DFT results

| crystal | space group | system | functional | remark | result | experiment |
|---|---|---|---|---|---|---|
| corundum V2O3 | R-3c | -0.75% biaxial strain in the (0001) plane | DFT (PBEsol) | - | (0001) out-of-plane strain 0.710 % | - |
| RuSi | P213 | on the lattice of FeSi | HSEsol | doubtful: the step to a band edge, which was taken from another method's bands, may not hold here | calculated E_g^dir 0.901 eV | unstrained RuSi (P213): band gap 0.26 eV (electrical transport) |
| Ge₂Si | P3m1, no. 156 | - | GFN1-xTB (tight binding) | - | mean atomic volume 23.5 Å^3/atom | - |
| inverse Heusler CoGeMn₂ | F-43m, no. 216 | +1% strain along [001], no Poisson relaxation | DFT-LDA | - | calculated bandgap energy 0.00 eV | - |
| As₂GaIn₆P₅ | I4mm, no. 107 | under biaxial strain of +2.4% in the (001) plane, other dimensions fixed | WC | doubtful: the average over energy may be far from the value at the Fermi level itself, and can even change the other way | N(E) within ~0.4 eV of E_F 0.460 states/eV per atom | - |
| CMgN₂ | R-3m, no. 166 | - | DFT (PBE) | - | calculated bandgap energy 3.75 eV | - |
| BiI₆InK₂ | Fm-3m, no. 225 | - | rVV10 | doubtful: the gap is so narrow that the bands may be crossed or inverted | calculated E_g^dir 0.107 eV | - |
| 10H-ZnS | P63mc | -1.5% biaxial strain in the (10-10) plane | PET-OMat-S (machine-learned potential) | - | mean atomic volume 19.8 Å^3/atom | unstrained ZnS (10-layer polytype, P63mc): volume 19.76 Å³/atom (diffraction) |
| CrS₂ | Fd-3m, no. 227 | relaxed from R-3m | HSE06 hybrid DFT | - | calculated bandgap energy 0.00 eV | - |
| Cd₅SSe₆Zn₂ | R3m, no. 160 | +4.5% biaxial strain parallel to (10-10) | DFT (PBE) | - | electron effective mass m* 0.07 m₀ | - |
| SSeTi | P-3m1, no. 164 | uniaxially strained by -2% along [1-100] | PBE+D3(BJ) | - | mean atomic volume 18.9 Å^3/atom | - |
| AsBrCuGa | I2₁2₁2₁, no. 24 | uniaxially strained by -2.25% along [100] | PET-OMAD-S+D3(BJ) (machine-learned potential) | - | E_strain 1.282 meV atom⁻¹; σ (uniaxial, tension positive) -0.811 GPa | - |
| La4BiSb3 | Pm-3m | -1.5% uniaxial strain along [001] | SevenNet-0 (machine-learned potential) | - | E_strain 2.675 meV atom⁻¹; σ (uniaxial, tension positive) -1.644 GPa | - |
| CdZnSe2 | P-4m2 | - | Stillinger-Weber (force field) | - | elastic modulus C44 30.72 GPa | - |
| Co₃Pb₂ | R-3m, no. 166 | - | DFT (PBEsol) | - | calculated bandgap energy 0.00 eV | - |
| BrLi | P6₃/mmc, no. 194 | - | RPBE+D3 | - | calculated E_g^dir 5.054 eV | BrLi (Fm-3m): band gap 7.9 eV |
| Ba₂LaO₆Ta | Pmm2, no. 25 | at a pressure of 2 GPa | DFT (PBEsol) | - | lowest Γ-point phonon frequency excluding acoustic modes (imaginary reported as negative) 33.42 cm⁻¹; orientationally averaged electronic relative permittivity ε_r,∞ 4.303; n_avg (long-wavelength limit, mean over directions) 2.075 | - |
| HfO₂ | C2/m, no. 12 | - | SevenNet-0+D3(BJ) (machine-learned potential) | - | energy difference ΔE relative to the anatase polymorph 39.57 meV atom⁻¹ | - |
| BaO₆SnZr₂ | Pmm2, no. 25 | -3.6% biaxial strain parallel to (010) | MACE-MPA-0 (machine-learned potential) | - | mean atomic volume 14.7 Å^3/atom | - |
| CoLi₂Mn₃O₈ | R-3m, no. 166 | - | DFT (PBE) | doubtful | N(E) within ~0.4 eV of E_F 0.265 states/eV per atom; spin polarization near E_F -94.64 % | - |
| GeO₄Si | Pmn2₁, no. 31 | +0.8% biaxial strain parallel to (001) | rigid-ion Morse (force field) | - | mean atomic volume 9.0 Å^3/atom | - |
| GeO₈Pb₇ | Cm, no. 8 | +1% biaxial strain parallel to (001) | rev-vdW-DF2 | - | mean atomic volume 18.8 Å^3/atom | - |
| AsCaIZn | Pmm2, no. 25 | - | MACE-MPA-0 (machine-learned potential) | - | lowest Γ-point phonon frequency excluding acoustic modes (imaginary reported as negative) 15.56 cm⁻¹ | - |
| AlIn₂N₃ | I-4m2, no. 119 | - | SCAN | - | calculated E_g^dir 0.828 eV | - |